Computed values

| crystal | space group | case | expt. | theory | remark | result |
|---|---|---|---|---|---|---|
| InS | - | sheet | - | PBEsol | - | mean in-plane stiffness (2D Young's modulus) 27.76 N/m |
| trigonal Ti3NbAl2C2 | P-3m1 | P-3m1 ordering, 0% unlike pairs | - | SevenNet-l3i5 (machine-learned potential) | - | V/N 14.2 Å³/atom |
| tetragonal TiCoCuAl | P4mm | - | - | PW91 | - | average DOS within approximately ±0.2 eV of the Fermi level 0.707 states/eV per atom; ⟨v_F⟩ 2.985 10⁵ m/s |
| HfPtSe3Te | - | two-dimensional (2D) nanosheet, both in-plane lattice constants changed by -0.8% | - | LDA | doubtful | average DOS within approximately ±0.2 eV of the Fermi level 0.175 states/eV per atom |
| rhombohedral Zn3InAlO6 | R3m | biaxially strained by -0.5% in the (0001) plane | - | HSEsol | - | calculated smallest valence-to-conduction band gap at the same k-point 2.974 eV |
| cubic perovskite CsPbI3 | - | - | - | GW (G0W0 from LDA) | - | calculated electronic band gap 1.99 eV |
| trigonal Ga2PAs | P3m1 | biaxially strained by -1.5% in the (0001) plane | - | GFN1-xTB (tight binding) | - | strain energy 4.857 meV/atom; ⟨σ_∥⟩ (tension positive) -2.300 GPa |
| tetragonal PdPtGaAl | P4mm | - | - | PBE | - | V/N 15.0 Å³/atom |
| InSe | - | sheet, +0.5% biaxial strain in its plane | - | r2SCAN+D4 | - | IP 6.20 eV |
| tetragonal ScYN2 | P4/mmm | - | - | PET-OMat-S (machine-learned potential) | - | single-crystal elastic constant C44 135.2 GPa |
| GeVCSn | P3m1 | - | - | PBEsol | not the ground state | ΔE_f 0.69 eV/atom |
| hexagonal WPCl | P-6m2 | - | - | rev-vdW-DF2 | - | average DOS within approximately ±0.2 eV of the Fermi level 0.670 states/eV per atom |
| orthorhombic H2MnFeO4 | Pmc21 | - | - | SCAN | - | calculated electronic band gap 0.00 eV |
| monoclinic Zr2TiGeO8 | Cm | biaxially strained by -1.2% in the (010) plane | - | r²SCAN | - | V/N 12.9 Å³/atom |
| cubic CaSi | F-43m | - | CaSi (Cmcm): formation enthalpy = -99.21 kJ/mol (powder, 298 K, Knudsen effusion mass spectrometry and microbalance) | PBE | - | ΔE_f 0.79 eV/atom |
| orthorhombic In3GaP4 | Amm2 | ordered C2 structure | - | LAK | doubtful: it includes the strain energy of another functional's geometry | total-energy difference E − E(ordered Amm2) -0.654 meV/atom |
| tetragonal ThSbSe | P4/nmm | - | - | optB88-vdW | doubtful: it includes the strain energy of another functional's geometry | ΔE_f -1.31 eV/atom |
| orthorhombic Ag2S | Cmcm | biaxially strained by -1.5% in the (001) plane | unstrained Ag2S (P21/c): density = 7310 kg/m³ | PBEsol | - | a-axis lattice constant 4.597 angstrom; unit-cell edge length b 6.817 angstrom; cell parameter along the c axis 7.374 angstrom; D_calc 7.123 g/cm^3; mean NN distance 2.412 angstrom; minimum distance from Ag to its nearest neighbors 2.399 angstrom |
| Ag3Au5 | I4/mmm | +2% biaxial strain in the (110) plane, other dimensions held | - | PBEsol | - | strain energy 12.26 meV/atom; ⟨σ_∥⟩ (tension positive) 5.571 GPa |
| TaNb3Sb4 | C2 | - | - | PBEsol | - | D_calc 9.489 g/cm^3; mean NN distance 2.774 angstrom; a-axis lattice constant 5.240 angstrom; unit-cell edge length b 12.07 angstrom; cell parameter along the c axis 5.240 angstrom; cell angle beta (conventional cell) 90.26 degrees |
| rhombohedral InScSeTe2 | R3m | - | - | rVV10 | - | D_calc 5.494 g/cm^3; mean NN distance 2.885 angstrom; a-axis lattice constant 4.174 angstrom; cell parameter along the c axis 29.68 angstrom; mean distance between the scandium site and the 6 closest atoms 2.897 angstrom |
| hexagonal ZnO | P63/mmc | - | - | rev-vdW-DF2 | - | mean NN distance 1.890 angstrom; a-axis lattice constant 3.274 angstrom; minimum nearest-neighbour distance for Zn 1.890 angstrom |
| monoclinic AsAl2BN4 | Pm | - | - | WC | - | harmonic average of the effective mass of holes over crystal directions 1.348 m0 |
| PtCoPd | P3m1 | - | - | PBE | - | V/N 14.2 Å³/atom |
| Na2VF6 | P-31m | - | - | r²SCAN | - | average DOS within approximately ±0.2 eV of the Fermi level 0.609 states/eV per atom; spin polarization near E_F 100 %; highest spin moment of any atom 0.996 μ_B |
| orthorhombic YGa2N3 | Cmcm | - | - | MACE-MPA-0 (machine-learned potential) | - | V/N 11.9 Å³/atom |
| rhombohedral KLaO2 | R-3m | biaxially strained by +3.6% in the (10-10) plane | - | PBE | - | calculated smallest valence-to-conduction band gap at the same k-point 3.632 eV |
| WMoN2 | P63/mmc | - | - | LDA | - | average DOS within approximately ±0.2 eV of the Fermi level 0.361 states/eV per atom |
| In2Ga3AsN4 | P1 | +2.4% uniaxial strain along [001], other dimensions held | - | r²SCAN | - | harmonic average of the effective mass of holes over crystal directions 0.249 m0 |
| rhombohedral PbSiCSn | R3m | - | - | SCAN | - | average DOS within approximately ±0.2 eV of the Fermi level 0.356 states/eV per atom; ⟨v_F⟩ 8.333 10⁵ m/s |
| trigonal AlBNP | P3m1 | at 5 GPa | - | PBE | - | bulk elastic modulus 185 GPa |
| monoclinic PbCd3Se4 | Cm | biaxially strained by +2.4% in the (100) plane | - | PBE+D3(BJ) | - | calculated electronic band gap 0.93 eV |